SO₂ in Aea2, No. 41, +0.8% uniaxial strain along [100] | PET-OMat-S+D3(BJ) (machine-learned potential) | V/N 17.9 Å3/atom; vs measured: unstrained SO2 (Aea2): volume 18.45 Å³/atom (143 K, diffraction)
Ni7Ge in P-6m2, +3.6% biaxial strain in the (0001) plane | GGA-PBEsol | V/N 11.1 Å3/atom
FeCaSi₂O₆ in C2/c, No. 15, spins ferromagnetic | r²SCAN (remark: doubtful: the run may have ended in a false, metastable or unconverged electronic or spin state) | V/N 11.1 Å3/atom; vs measured: FeCaSi2O6 (C2/c): volume 11.25 Å³/atom (diffraction)
HfZrB4 in P6/mmm, -3% biaxial strain in the (10-10) plane | r2SCAN+D3(BJ)-ATM | V/N 9.5 Å3/atom
cubic perovskite TiBaO₃ | MACE-MPA-0 (machine-learned potential) | V/N 13.1 Å3/atom; vs measured: volume 12.86 Å³/atom (diffraction)
InAg₂SeS₂ in Cc, No. 9, +1% biaxial strain in the (001) plane | GGA-PBEsol | V/N 24.4 Å3/atom
Pb₂SrBaS₄ in P2/m, No. 10 | PET-MAD-S 1.6 (machine-learned potential) | V/N 28.6 Å3/atom
In3Al2NSb4 in C2 | r²SCAN | V/N 27.3 Å3/atom
Mo₂Ti₂CN in Imm2, No. 44, -1.5% biaxial strain in the (100) plane | GGA-PBEsol | V/N 12.1 Å3/atom
Co₆NiGe in P-6m2, No. 187, -0.75% biaxial strain in the (0001) plane | GGA-PBEsol | V/N 10.6 Å3/atom
TiRbBr₃ in P6₃/mmc, No. 194, -0.8% biaxial strain in the (11-20) plane | GGA-PBEsol | V/N 28.3 Å3/atom
Hf2S3 in C2/m | SCAN | V/N 19.4 Å3/atom
AgSbF₄ in P4/mmm, No. 123 | PET-MAD-S 1.6+D3(BJ) (machine-learned potential) | V/N 14.4 Å3/atom
Ni6CoSi7 in P4/mmm | r²SCAN | V/N 10.9 Å3/atom
AuCu3-type Al₃Pu | GGA-PBEsol | V/N 18.6 Å3/atom
LiNaFr₂Se₂ in P-4m2, No. 115, +3% uniaxial strain along [100] | r²SCAN | V/N 33.2 Å3/atom
Zr₃PO in R-3, No. 148 | MS0 | V/N 17.4 Å3/atom
Mg₂CdZr in P4/mmm, No. 123 | HSE06 | V/N 21.4 Å3/atom
tetragonal CuSrO₂, at 8 GPa | r2SCAN+rVV10 | V/N 12.3 Å3/atom
Mo4AlRuN2 in P-6m2, -0.5% uniaxial strain along [11-20] | GGA-PBEsol | V/N 12.4 Å3/atom
C₆H₄N₂O₄ in P2₁/c, No. 14, at 3 GPa | PET-OMAD-S+D3(BJ) (machine-learned potential) | V/N 8.7 Å3/atom; vs measured: C6H4N2O4 (P21/c) at ambient pressure: volume 10.42 Å³/atom (diffraction)
SiSn in Cm, No. 8, -1.5% biaxial strain in the (001) plane | LDA | V/N 27.4 Å3/atom
W₃TaSe₈ in Pmm2, No. 25, -0.8% biaxial strain in the (010) plane | rev-vdW-DF2 | V/N 20.6 Å3/atom
Hf2TiSiO8 in P2/m, at 6 GPa | MS-B86bl | V/N 10.7 Å3/atom